Computed values

Crystal & Symmetry & Case & Functional & Remark & Result & experiment \\
\hline
ordered Sn$_{0.5}$Ge$_{0.5}$Bi$_{2}$Te$_{4}$ & Cm, no. 8 & - & rSCAN & doubtful: it includes the strain energy of another functional's geometry & formation energy per atom -0.20 eV atom⁻¹ & - \\
inverse Heusler Mn2CoSi & F-43m & (110) surface, 4.0 Å film & r²SCAN & - & total magnetic moment per atom 2.21 μB per atom & - \\
ZnTe & F-43m & - & PET-MAD-S 1.6+D3(BJ) (machine-learned potential) & - & mean atomic volume 28.0 Å^3/atom & volume 28.22 Å³/atom (diffraction) \\
CoTe2 & - & (010) film, about 9 Å thick & PBE & - & a 3.939 Å; b lattice parameter 5.358 Å; avg. NN distance r$_{NN}$ 2.513 Å; geometric thickness (center to center of the outermost atoms) 8.173 Å & - \\
Ti & - & slab cut parallel to the (10$\bar{1}$0) plane, thickness of about 11 Å, with substitution of the outermost Ti by Nb & PBE & - & avg. NN distance r$_{NN}$ 2.626 Å; geometric thickness (center to center of the outermost atoms) 8.932 Å; nearest-neighbour distance from a substitution site to the rest of the slab 2.553 Å & - \\
LiSrSb & Pnma & (010) surface, 9.5 Å film & PBE0@PBE & - & conduction band minimum below the vacuum level 1.49 eV & - \\
CuGaSSe & I212121 & - & PBE & - & a 5.517 Å; b lattice parameter 5.555 Å; cell length c 10.99 Å & - \\
ordered Mg$_{0.5}$Cd$_{0.5}$Te & R3m, no. 160 & (11$\bar{2}$0) surface, slab thickness = 9.3 Å & LDA & doubtful: it includes the strain energy of another functional's geometry & surface formation energy 0.38 J/m² & - \\
ZrTa2C3 & P-3m1 & Ti substituting for Ta, 1 in 8 & rSCAN & - & density of states within about 0.4 eV of the Fermi energy 0.261 states/eV per atom & - \\
ordered Si$_{0.25}$Ge$_{0.75}$O$_{2}$ & C2, no. 5 & B$_{\mathrm{Si}}$ defect, 1 of 4 replaced & PBEsol & - & ΔE$_{sub}$ 3.95 eV & - \\
ferroelectric orthorhombic ZrO$_{2}$ & - & (100) surface, slab thickness = 10.6 Å & PBE & - & conduction band minimum below the vacuum level 3.31 eV & ZrO2 (phase not stated): electron affinity 2.4 eV \\
HfSSe & P3m1, no. 156 & free-standing 2D crystal, 2-layer slab & HSE06 & doubtful & conduction band minimum below the vacuum level 4.80 eV & - \\
cubic SrTiO$_{3}$ & Pm$\bar{3}$m, no. 221 & La$_{\mathrm{Sr}}$ defect, 1 of 8 replaced & r²SCAN & - & calculated maximum gap around the Fermi energy 2.466 eV; calculated energy of the lowest unoccupied state relative to the highest occupied state 0.000 eV & undoped SrTiO3 (perovskite, Pm-3m): band gap 3.25 eV (indirect) \\
fcc Ba & - & (111) surface, slab thickness = 14.3 Å & WC & - & calculated VBM–CBM gap 0.00 eV & bulk Ba (phase not stated): band gap 0 eV (metallic, no gap) \\
Ba$_{2}$H$_{3}$NO$_{6}$ & P$\bar{6}$2m, no. 189 & - & PBEsol & - & a 6.891 Å; cell length c 3.757 Å & a = 6.907, c = 3.803 Å (single crystal, single-crystal X-ray diffraction) \\
RuCoNiGe$_{6}$ & P3m1, no. 156 & As$_{\mathrm{Ge}}$ defect (next to 1 Co, 6 Ge and 3 Ru), 1 of 24 replaced & r²SCAN & - & density of states within about 0.4 eV of the Fermi energy 0.435 states/eV per atom & - \\